compound, symmetry, case, experiment, theory, remark, result
tetragonal SnGa₂CdAs₄, I4̄2m, -, -, HSE, -, mean atomic volume 25.6 Å³/atom
Al2NP, Pmn21, -, -, r2SCAN0, -, calculated E_g^dir 2.027 eV
rhombohedral Bi₄In₄HgSe, R3m, -, -, GGA-PBEsol, -, lowest Γ-point phonon frequency excluding acoustic modes (imaginary reported as negative) 15.99 cm-1
rhombohedral Sr₂BaI₆, R3̄m, -, -, r2SCAN+rVV10, -, electron band mass 0.90 m₀
SnSi4Ge2C, Cm, -, -, r²SCAN, -, mean atomic volume 19.2 Å³/atom
cubic Li₃AsSe₄, P4̄3m, -, -, r²SCAN, -, electron band mass 0.30 m₀
rhombohedral Zn₄CdSeTe₄, R3m, -, -, r²SCAN, -, ΔE_f -0.58 eV/atom
orthorhombic Mo₃Ti₃Si₄, Amm2, -, -, GGA-PBEsol, -, mean atomic volume 14.4 Å³/atom
Ruddlesden-Popper Ba2SnO4, I4/mmm, +4.5% uniaxial strain along [100], unstrained Ba2SnO4 (I4/mmm): volume = 16.17 Å³/atom (diffraction), rigid-ion Morse (force field), -, mean atomic volume 16.8 Å³/atom
rock-salt yttrium antimonide, -, -, -, GGA-PBEsol, -, calculated energy band gap 0.00 eV
VTa2NbC4, P4/mmm, on the lattice of TiTa2NbC4, -, HSEsol, -, D(E) averaged from about 0.2 eV below to about 0.2 eV above E_F 0.347 states/eV per atom
monoclinic ZrBa₂Li₂S₅, C2/m, -1% biaxial strain in the (001) plane, -, r²SCAN, -, mean atomic volume 23.2 Å³/atom
trigonal SnTi₂SSe₅, P3m1, -, -, GAM, doubtful: it includes the strain energy of another functional's geometry, ΔE_f -0.47 eV/atom
orthorhombic W₃TaTi₂, Cmmm, -, -, r²SCAN, -, density 14.14 g cm⁻³; avg. NN distance r_NN 2.734 angstrom; lattice constant a 4.508 angstrom; cell length b 13.52 angstrom; c-axis lattice parameter 3.193 angstrom; average W-site bond length (8 nearest neighbors) 2.762 angstrom
rhombohedral CoYH₆, R3̄m, -, -, GGA-PBEsol, -, lowest Γ-point phonon frequency excluding acoustic modes (imaginary reported as negative) 92.28 cm-1
tetragonal Zn₂CdSTe₂, I4̄m2, -1.5% uniaxial strain along [001], -, MACE-MPA-0 (machine-learned potential), -, "energy relative to the unstrained structure 0.614 meV/atom; σ (uniaxial, tension positive) -0.448 GPa"